Computed values

* InGa<sub>3</sub>P<sub>3</sub>As (P3m1, no. 156): r2SCAN stiffness matrix element C33 175.2 GPa, stiffness matrix element C44 37.68 GPa, Poisson's ratio (Hill) 0.256, Vickers hardness predicted by an empirical model 6.951 GPa, longitudinal wave velocity of the polycrystalline aggregate 5.545 km/s, polycrystalline transverse sound velocity 3.176 km/s
* Ga2NAs (P3m1): PBEsol volume 16.6 Å³/atom
* wurtzite MgTe (P6<sub>3</sub>mc, no. 186), biaxial ε<sub>∥</sub> = -0.75%, (0001) plane: PBE (remark: without LO-TO splitting) highest phonon wavenumber at q = 0 (without LO–TO splitting) 259 cm⁻¹
* LiSbTe2 (Fd-3m): SCAN (remark: doubtful: it includes the strain energy of another functional's geometry) formation energy from the elements -0.46 eV/atom
* YNiAl intermetallic (P-62m, no. 189): PBEsol ρ 5.483 g cm⁻³, mean NN distance 2.656 Å, unit cell dimension a 7.013 Å, lattice constant c 3.723 Å, average first-shell bond length around the Ni site 2.714 Å [expt.: a = 7.039 Å (single crystal, single-crystal X-ray diffraction)]
* MnAu<sub>2</sub> intermetallic (I4/mmm, no. 139), under biaxial strain of +2.4% in the (001) plane, other dimensions fixed: PBEsol DOS within ~0.2 eV of E<sub>F</sub> 0.343 states/eV per atom, mean Fermi speed 7.736 10⁵ m/s, spin polarization P close to the Fermi level -6.41 %, highest spin moment of any atom 3.769 μ_B, energy relative to the unstrained structure 16.41 meV per atom, mean in-plane stress (negative in compression) 6.431 GPa [expt.: unstrained MnAu2 (CaC2 type, I4/mmm): ordered moment = 3 μB (for Mn)]
* palladium carbide Pd<sub>4</sub>C (Pm-3m, no. 221): PET-OMat-S (machine-learned potential) Hill-averaged shear modulus G<sub>H</sub> 41.47 GPa, isotropic Young's modulus in the Voigt–Reuss–Hill (VRH) scheme 115.3 GPa, stiffness matrix element C11 267.7 GPa, stiffness matrix element C12 127.9 GPa, stiffness matrix element C44 28.83 GPa
* Na<sub>2</sub>InSn intermetallic (P6<sub>3</sub>/mmc, no. 194): MACE-MPA-0 (machine-learned potential) stiffness matrix element C44 5.01 GPa, Poisson's ratio (Hill) 0.412